Simulation summary

crystal	space group	case	functional	remark	result	measured
Sr5ZrTi4O15	R-3m, #166	-	HSE06 hybrid DFT	-	magnetic moment 0.0 μB/atom	-
hexagonal perovskite Ba5Nb4O15	-	-	HSEsol	-	volume 14 Å³/atom	volume = 14.28 Å³/atom (298 K, diffraction)
Hf2W3Re2	I4/mmm, #139	spin-orbit: if heavy	the Boltzmann equation for a metal (on r²SCAN's electron-phonon coupling, with PBEsol's spin-orbit correction)	-	phonon-limited resistivity at 300 K 11.93 μΩ cm; phonon-limited resistivity at 300 K along the best direction in r2SCAN, with any correction for spin-orbit coupling 9.26 μΩ cm; ratio of the highest to the lowest resistivity by direction in r2SCAN, with any correction for spin-orbit coupling 3.05; mean free path of electrons at 300 K in r2SCAN, with any correction for spin-orbit coupling 15.0 nm; Drude lifetime of the electrons at 300 K in r2SCAN, with any correction for spin-orbit coupling 23.5 fs; resistivity at 300 K of a square wire 8 nm wide in r2SCAN, with any correction for spin-orbit coupling 22.4 μΩ cm	-
MgPd3Sn	C2/c, #15	-	r2SCAN meta-GGA	-	spin polarisation of the current, negative for the minority spin 0.00 %; lowest plasma frequency of any direction 4.70 eV; highest plasma frequency of any direction 7.00 eV; resistivity times mean free path 11.7 10⁻¹⁶ Ω m²; resistivity times mean free path, along the best axis 8.9 10⁻¹⁶ Ω m²; resistivity times mean free path, along the worst axis 20.7 10⁻¹⁶ Ω m²	-
SrNb2O6	Pnma	-	r²SCANh	without LO-TO splitting	highest zone-center phonon 897 cm-1	-
CaB2C2	I4/mcm, #140	-	r²SCAN+rVV10	-	density 2.72 g/cm³; energy above competing phases -76 meV/atom; cohesive energy 6.48 eV/atom	-
Nb4GaC2(023) surface	Cmcm, #63	-	r2SCAN meta-GGA	-	surface energy 2.4 J/m2	-
Ti9SnO20	C2/m, #12	-	an independent-particle absorption spectrum (r²SCAN, shifted to HSE06's gap)	-	calculated height of the onset of absorption above the band gap 0.55 eV; birefringence at 589 nm 0.204; refractive index at 589 nm 2.47	-
Y5NiS4(31-2) surface	C2/m, #12	non-spin-polarized	r2SCAN meta-GGA	-	work function 2.8 eV	-
MgGa2S4	I-4, #82	temperature: 300	r²SCAN+rVV10	-	lattice thermal conductivity along c at 300 K by the Boltzmann equation in r2SCAN 13.00 W/(m K)	-
Zr6CuBi2	P-62m, #189	-	r2SCAN meta-GGA	-	shear modulus 60 GPa; Young's modulus 153 GPa	-
γ-TiCu	P4/nmm, #129	-	isotropic Eliashberg theory in r²SCAN	-	superconducting temperature by isotropic Eliashberg theory 0.0 K	-
MgCd2S3	Imm2	-	r²SCAN+rVV10	-	lattice thermal conductivity in its best direction at 300 K by the Boltzmann equation in r2SCAN 10.11 W/(m K)	-
CuBSeS	Cc	-	AMSET without the carriers' screening of phonons (r²SCAN's bands fitted to HSE06's, with spin-orbit coupling)	-	share of polar phonons in the pure crystal's scattering of electrons at 600 K 93 %; ratio of the best axis's peak power factor with electrons at 600 K by AMSET to the worst axis's at that doping 1.1; peak power factor with electrons at 600 K by AMSET along the best axis 23.5 μW/(cm K²); conductivity with 10¹⁹ electrons per cm³ at 600 K by AMSET 133 S/cm; mobility with 10¹⁹ electrons per cm³ at 600 K by AMSET 83 cm²/(V s)	-
Zn2GeSe4	I-4, #82	-	HSE06 hybrid DFT	-	calculated band gap 2.0 eV	-
V2ZnC MAX phase(0001) surface	-	-	r2SCAN meta-GGA	-	surface energy 1.9 J/m2	-
Pr3O4Br	Cmcm, #63	-	r²SCAN+rVV10	-	volume 20 Å³/atom	-
CdAlSbTe	R3m	(11-20) surface	r²SCAN+rVV10	-	surface energy 0.5 J/m2	-
Li4SrCa2Si2N6	C2/m, #12	-	HSE06 hybrid DFT	-	lattice thermal conductivity in its best direction at 300 K by the Boltzmann equation in HSE06 4.42 W/(m K)	-
PdIr2F9	P-1, #2	-	HSE06 hybrid DFT	-	calculated least direct gap 0.70 eV	-
ScV2O6	Cm, #8	-	r²SCANh	-	volume 13 Å³/atom	-
VCoGe	Pnma, #62	-	r2SCAN meta-GGA	-	shear modulus 97 GPa; Young's modulus 243 GPa	-
ordered MgTe0.5S0.5	R3m, #160	temperature: 300, grain: 20, mass of: S, mass: 127.6	Boltzmann equation in r²SCAN+rVV10, with S's mass set to 127.6	-	share of the lattice thermal conductivity that is tunnelling between modes at 300 K by the Boltzmann equation in r2SCAN, with one element's mass changed 0.53 %; share of the heat-carrying phonons' scattering that is by four-phonon collisions at 300 K by the Boltzmann equation in r2SCAN, with one element's mass changed 15.0 %; free path beyond which half of the heat is carried at 300 K by the Boltzmann equation in r2SCAN, with one element's mass changed 60.8 nm; lattice thermal conductivity along a at 300 K by the Boltzmann equation in r2SCAN, with one element's mass changed 13.04 W/(m K); lattice thermal conductivity along b at 300 K by the Boltzmann equation in r2SCAN, with one element's mass changed 13.04 W/(m K); lattice thermal conductivity along c at 300 K by the Boltzmann equation in r2SCAN, with one element's mass changed 10.78 W/(m K)	-
Sr3Pd2	R-3, #148	-	r²SCAN+rVV10	-	calculated band gap 0.0 eV	-
Mg5CdO6	P-3m1, #164	temperature: 900, bands: hse06, carriers: electrons, doping: 19	r²SCAN's bands fitted to HSE06's (with spin-orbit coupling)	-	band gap of the bands used, in HSE06 with spin-orbit coupling 4.10 eV	-
Sr3MgSi8	R32, #155	-	r2SCAN meta-GGA	-	formation energy -0.3 eV/atom	-
CuHgSeI	Pbam	-	r²SCAN+rVV10	-	largest acousto-optic figure of merit for longitudinal sound 117.23 10⁻¹⁵ s³/kg; largest Brillouin figure n⁷p²/ρv 2750.5 10⁻⁹ m² s/kg; change of the mean refractive index with pressure 30.51 10⁻³ per GPa; largest stress-optic coefficient 60.4 per TPa	-
AuSb	Fm-3m, #225	-	r2SCAN meta-GGA	-	spin polarisation of the current, negative for the minority spin 0.00 %; lowest plasma frequency of any direction 9.98 eV; highest plasma frequency of any direction 9.98 eV; resistivity times mean free path 7.0 10⁻¹⁶ Ω m²; resistivity times mean free path, along the best axis 7.0 10⁻¹⁶ Ω m²; resistivity times mean free path, along the worst axis 7.0 10⁻¹⁶ Ω m²	-
Ba4Nb2O9	P63/m	-	r²SCANh	-	electronic permittivity 3.61; lowest optical vibration at Γ 41 cm⁻¹; highest vibration at Γ, with the longitudinal shift 808 cm⁻¹	-
Ti4MoC5	R-3m, #166	-	r2SCAN meta-GGA	-	shear modulus 207 GPa; Young's modulus 499 GPa	-
ZnAlON	Pca21	-	HSEsol	-	volume 11 Å³/atom	-
Ga5As3Se3	Pmm2	(010) surface	r²SCAN+rVV10	-	surface energy 0.8 J/m2	-